| compound | space group | case | lab value | method | remark | result |
|---|---|---|---|---|---|---|
| RuO2 | P42/mnm | Ag substituting for Ru, 1 in 8 | - | LDA | doubtful: it includes the strain energy of another functional's geometry | energy of substitution 2.69 eV |
| δ-dinickel silicide | - | substitutional Pt on the Ni site (site 1 of 2), on 1 of 16 sublattice sites | - | PBEsol | - | energy of substitution 0.14 eV |
| triclinic CsHg₂TlTe₃Se | P1 | - | - | PBEsol | - | bulk modulus B_0 13 GPa |
| RbTlS2O8 | R32 | - | - | HSE06 | - | calculated maximum gap around the Fermi energy 4.116 eV; calculated energy separation between the highest filled and lowest empty states 3.896 eV |
| orthorhombic Ba₂CuGe₃ | Fmmm | neutral Cu-on-Ge antisite (site 1 of 2), periodic cell with 24 atoms | - | r²SCAN+SOC | - | density of states within about 0.4 eV of the Fermi energy 0.422 states/eV per atom |
| Mg2Cd3S5 | Imm2 | (100) surface, 8.1 Å film | - | r²SCAN+D4 | - | E_vac − E_CBM 3.71 eV |
| Ti₄IrCu | - | (110) film, ≈8 Å thick, Cu → Li substitution at the outermost Cu sites | - | PBEsol | - | magnetic moment 0.17 Bohr magnetons per atom |
| tetragonal TiAl₃N₄(100) surface | I4/mmm | 8.2 Å slab | - | r2SCAN | - | surface formation energy 1.46 J/m^2 |
| B20 PdAl | - | - | - | MACE-MPA-0 (machine-learned potential) | - | volume 14.6 Å3/atom |
| monoclinic TiMnO₄(001) surface | P2/c | 4.9 Å slab | - | HISS | not the ground state | E_vac − E_CBM 5.75 eV |
| cubic terbium dodecaboride(001) surface | Fm-3m | 7.4 Å slab | - | HSE06 | doubtful: it includes the strain energy of another functional's geometry | surface formation energy 3.52 J/m^2 |
| trigonal FeIr₂ | P-3m1 | substitutional Ru on the Fe site, on 1 of 9 sublattice sites | - | r2SCAN | - | density of states within about 0.4 eV of the Fermi energy 0.947 states/eV per atom; electron spin polarization in an energy window around E_F 0.63 %; total magnetic moment per cell 23.5 μ_B; highest spin moment of any atom 3.065 μ_B |
| cubic PdNiSb(110) surface | F-43m | 6.2 Å slab | - | LDA | doubtful: it includes the strain energy of another functional's geometry | surface formation energy 1.38 J/m^2 |
| orthorhombic LaTaN₂O(010) surface | Pbcm | 5.6 Å slab | bulk LaTaN2O (monoclinic perovskite, C2/m): band gap = 1.95 eV (powder, UV-vis diffuse reflectance) | vdW-DF | - | calculated energy band gap 2.30 eV |
| monoclinic FeAg₂ZnO₄ | P2/m | neutral Ag monovacancy (site 1 of 2), periodic cell with 32 atoms | - | r²SCAN+rVV10 | - | density of states within about 0.4 eV of the Fermi energy 0.215 states/eV per atom; electron spin polarization in an energy window around E_F 48.01 %; total magnetic moment per cell 15.01 μ_B; highest spin moment of any atom 3.165 μ_B |
| β-iron disilicide | - | substitutional Li on the Si site (site 1 of 2), on 1 of 16 sublattice sites | - | LDA | doubtful: the moment doesn't fit the electron count, so bands are partly filled on this k-mesh | total magnetic moment per cell 1.2 μ_B; highest spin moment of any atom 0.614 μ_B |